Task: estimate the LAK result for Ir$_2$CoAl$_3$ [P4/mmm].
Answer: net spin moment 0.1 μB per atom

Q: What does DFT (PBEsol) give for CuS$_2$O$_7$ [P-1] (3 GPa)?
A: The net spin moment is 0.1 μB per atom.

Q: What does hybrid DFT (HSE06) give for TaCrIrNi [Pmmm]?
A: The net spin moment is 0.5 μB per atom.

Q: What does DFT-LDA give for CoPt$_5$Zn$_4$ [P4/mmm]?
A: The net spin moment is 0.2 μB per atom.

Q: What does LAK give for Fe$_3$Se$_4$ [C2/m] (-2% [100] uniaxial strain)?
A: The net spin moment is 0.6 μB per atom.
As measured, unstrained Fe3Se4 (C2/m) has a saturation moment per atom of 0.09857 μB (experimental value quoted from Adachi 1961).

Q: What does DFT (r2SCAN) give for Sr$_2$CuFeO$_3$Se [P4/nmm]?
A: The net spin moment is 0.6 μB per atom.

Task: estimate the r2SCAN+D3(BJ) result for VCdBr$_4$ [C2/m] (120° magnetic spiral).
Answer: net spin moment 0.0 μB per atom

Task: estimate the mBEEF result for Fe$_5$In [Cmmm].
Answer: net spin moment 2.2 μB per atom